Task: estimate the PET-OMat-S+D3(BJ) (machine-learned potential) result for Bi₂Te₃ [R3̄m, No. 166] (biaxial ε_∥ = +1.5%, (0001) plane).
Answer: volume per atom 34.3 A^3/atom
Experimentally, unstrained Bi2Te3 (R-3m) has a volume of 33.95 Å³/atom (diffraction).

Task: estimate the vdW-DF-C09 result for TiWO₅ [Amm2, No. 38] (biaxial ε_∥ = -2.4%, (001) plane).
Answer: volume per atom 12.6 A^3/atom

Q: What does WC give for MgZnO₂ [Pmn2₁, No. 31]?
A: The volume per atom is 12.5 A^3/atom.

Q: What does DFT-PBE give for InGa₂AlAs₄ [R3m, No. 160] (uniaxial [0001] strain of -3%)?
A: The volume per atom is 24.7 A^3/atom.

Task: estimate the DFT-PBE result for Ba₄PbHf₅O₁₅ [P4/mmm, No. 123].
Answer: volume per atom 14.7 A^3/atom

Task: estimate the PBE+D2 result for Ni [Fm3̄m, No. 225].
Answer: volume per atom 10.4 A^3/atom
In experiments on it, the volume is 10.94 Å³/atom (diffraction).

Task: estimate the PET-OMat-S (machine-learned potential) result for InAuSb₂ [P3m1, No. 156].
Answer: volume per atom 33.1 A^3/atom

Q: What does DFT-r2SCAN give for Hf2Ti3VN6 [Cm]?
A: The volume per atom is 10.2 A^3/atom.

Task: estimate the GFN1-xTB (tight binding) result for Si₅Ge₃ [P4̄3m, No. 215].
Answer: volume per atom 22.8 A^3/atom

Task: estimate the DFT-PBE result for Zr₂Ru₅FeB₂ [P4/mbm, No. 127].
Answer: volume per atom 13.3 A^3/atom

Task: estimate the PET-OMat-S (machine-learned potential) result for WTi₃O₈ [C2/m, No. 12].
Answer: volume per atom 11.1 A^3/atom

Q: What does DFT-PBEsol give for LiBiF₆ [R3̄, No. 148]?
A: The volume per atom is 13.6 A^3/atom.
Experiment gives it a volume of 13.55 Å³/atom (diffraction).

Task: estimate the DFT-PBE result for Al₃RhN [Pm3̄m, No. 221].
Answer: volume per atom 12.4 A^3/atom

Task: estimate the DFT-PBEsol result for Au₄PbSiSb₄ [Amm2, No. 38].
Answer: volume per atom 25.0 A^3/atom

Q: What does DFT-PBE give for SnCO₄ [I4̄, No. 82] (biaxial ε_∥ = +2.4%, (001) plane)?
A: The volume per atom is 13.3 A^3/atom.

Q: What does DFT-PBE give for Pt₃PdSi₄ [Pm, No. 6] (biaxial ε_∥ = +3.6%, (100) plane)?
A: The volume per atom is 16.0 A^3/atom.

Q: What does RPBE give for TaW [Cmmm, No. 65] (uniaxial [100] strain of -1.5%)?
A: The volume per atom is 17.2 A^3/atom.

Task: estimate the DFT-PBEsol result for Al₂PAs [R3m, No. 160] (biaxial ε_∥ = +1%, (0001) plane).
Answer: volume per atom 22.0 A^3/atom

Q: What does DFT-PBEsol give for Ru2GeSi [Pmn21]?
A: The volume per atom is 13.9 A^3/atom.

Task: estimate the TPSS result for bcc Ta.
Answer: volume per atom 18.0 A^3/atom
In experiments on it, the volume is 18.06 Å³/atom (diffraction).

Q: What does PBE+D3(BJ) give for AlBNSb [P6̄m2, No. 187]?
A: The volume per atom is 16.1 A^3/atom.

Q: What does vdW-DF give for In₂AsN [P4̄m2, No. 115] (biaxial ε_∥ = -1%, (001) plane)?
A: The volume per atom is 23.5 A^3/atom.

Q: What does PET-MAD-S 1.6+D3(BJ) (machine-learned potential) give for Ca₃SSe₂ [P3m1, No. 156]?
A: The volume per atom is 24.9 A^3/atom.

Q: What does DFT (LDA) give for Mn₂PtNi [Pmmm, No. 47] (biaxial ε_∥ = +1%, (001) plane) (remark: doubtful)?
A: The volume per atom is 11.6 A^3/atom.